Computed values

When a two-dimensional (2D) nanosheet of Pt2ZrS2Se4 (Cm, No. 8) (2-layer stack) is calculated with r2SCAN+D3(BJ), the electron effective mass is 0.61 m_e. We ran PET-MAD-S 1.6 (machine-learned potential) on a Bi-on-Ge substitution (site 1 of 4) in Ge4Si5C3 (P3m1, No. 156) (1 out of 12) and found that its substitution energy is 1.60 eV. We ran r2SCAN+rVV10 on the (010) surface of In2CrTeO8 (Cmmm) (10.3 Å film) and found that its electron affinity is 6.63 eV. When γ-MnO2 (C2/m, No. 12) is calculated with SevenNet-0 (machine-learned potential) (remark: not the ground state), the volume is 10.4 Å³/atom. As measured, it has a volume of 9.73 Å³/atom (diffraction). When In2Rh (I4/mcm, No. 140) is calculated with PBEsol, the density of states within about 0.2 eV of the Fermi level is 0.491 states/eV per atom, the shear modulus (Hill average) is 40.53 GPa, the Young's modulus (Hill average) is 106.5 GPa, the elastic constant C11 is 136.4 GPa, the elastic constant C12 is 98.37 GPa and the elastic constant C13 is 57.81 GPa. We ran HSE06 on a Bi-on-Cr substitution (site 2 of 2) in VMoCr2O6 (R3, No. 146) (1 out of 8) (remark: doubtful: it relaxed to a cell whose proportions differ from the given one's by over 8%) and found that its substitution energy is 5.16 eV. We ran r2SCAN on a neutral C interstitial in La3SnO2 (I4/mmm) (30-atom cell) and found that its largest shift of a host atom is 0.419 Å. We ran vdW-DF-cx on a film with its surfaces parallel to the (110) planes of Ru2WTi3 (thickness ≈ 9 Å, Co substituted for the outermost Ru) and found that its calculated band gap is 0.00 eV. We ran PBEsol on the (001) surface of MnBiO3 (Pnma, No. 62) (film 5.4 angstroms in thickness) and found that its work function is 3.73 eV. We ran HSE06 on the (110) surface of Rh5ZrSc4 (P4/mmm, No. 123) (film 9.1 angstroms in thickness) and found that its calculated band gap is 0.00 eV. When the (10-10) surface of Co3IrNb2 (P6_3/mmc, No. 194) (film 12.3 angstroms in thickness) is calculated with SG4, the work function is 4.15 eV. When Zn4Au8FeMn3 (Pm-3m, No. 221) is calculated with PBEsol, the formation energy is -0.08 eV/atom. When neutral interstitial Pt in Pt3IrBa2Ge4 (P-4m2, No. 115) (pure-element reservoirs, 30-atom supercell) is calculated with PET-OMAD-S (machine-learned potential), the formation energy is 1.54 eV. When Pb substituting for In (site 4 of 5) in In5GaTe4Se2 (P3m1) (1 in 15) is calculated with mBEEF (remark: doubtful: it includes the strain energy of another functional's geometry), the substitution energy is 0.04 eV. When a Ga-on-Zn substitution in Bi4ZnMgCa2 (C2, No. 5) (1 out of 4) is calculated with PBEsol, the density of states within about 0.4 eV of the Fermi level is 0.261 states/eV per atom. When the (100) surface of Pt5Cu4 (I4/mmm) (4.0 Å film) is calculated with PBEsol, the density of states within about 0.2 eV of the Fermi level is 1.570 states/eV per atom. We ran GW (G0W0 from r2SCAN) on Ta2SrBa3O9 (P-3m1, No. 164) and found that its calculated widest gap near the Fermi level is 5.251 eV and its calculated gap between filled and empty levels is 5.251 eV. When a Pb-on-In substitution in chalcopyrite InAgS2 (I-42d, No. 122) (1 out of 8) is calculated with LDA, the calculated widest gap near the Fermi level is 0.268 eV and the calculated gap between filled and empty levels is 0.000 eV. Experimentally, undoped InAgS2 (I-42d) has a band gap of 1.87 eV (300 K). When the (010) surface of Pd3MgP (P2_1/m, No. 11) (film 5.9 angstroms in thickness) is calculated with SOGGA, the work function is 4.27 eV. When the neutral Au vacancy (next to 3 Au, 4 Ca, 3 In and 1 Pd) in In2Au3PdCa2 (P3m1, No. 156) (pure-element reservoirs, 32-atom supercell) is calculated with HSE06 (remark: doubtful: it includes the strain energy of another functional's geometry), the formation energy is 1.00 eV. When a Pb-on-Bi substitution in BiPd2O4 (P-1, No. 2) (1 out of 4) is calculated with LDA, the density of states within about 0.4 eV of the Fermi level is 0.186 states/eV per atom. We ran PET-MAD-S 1.6 (machine-learned potential) on the (110) surface of AlCuRh2 (Fm-3m, No. 225) (film 8.3 angstroms in thickness) and found that its surface energy is 2.17 J/m2. We ran r2SCAN on a Ga-on-Ge substitution (6-fold site) in Ni3Ge2 (P2/c, No. 13) (1 out of 12) and found that its substitution energy is -0.38 eV. When V3SrBa2O9 (P-3m1, No. 164) is calculated with PBEsol (remark: doubtful), the formation energy is -2.82 eV/atom. We ran HSEsol on the (101) surface of HfCuP2 (P4/nmm, No. 129) (film 9.9 angstroms in thickness) and found that its calculated band gap is 0.00 eV. When Al4Cu3Ag2Ti (Cm, No. 8) is calculated with PET-OMat-S (machine-learned potential), the bulk modulus is 99 GPa. We ran HSE06 on the (010) surface of Mo3GeSi5 (Imm2) (9.6 Å film) and found that its calculated band gap is 0.00 eV. When a two-dimensional (2D) nanosheet of Ta7Se12 (C2/m, No. 12) (2-layer stack) is calculated with r2SCAN+D3(BJ), the density of states within about 0.2 eV of the Fermi level is 0.447 states/eV per atom. We ran HSE06 on the (11-20) surface of Mg2SeTe (R3m) (6.6 Å film) and found that its ionization potential is 6.23 eV. When Rb4SSe (R-3m, No. 166) is calculated with r2SCAN, the calculated smallest direct gap is 2.395 eV. When Au4Ag (I4/m) is calculated with r2SCAN, the lattice constant a is 6.500 Å and the lattice constant c is 4.136 Å. When the (110) surface of AgZr4Hf (P4/mmm, No. 123) (film 6.6 angstroms in thickness) is calculated with r2SCAN, the density of states within about 0.2 eV of the Fermi level is 1.449 states/eV per atom.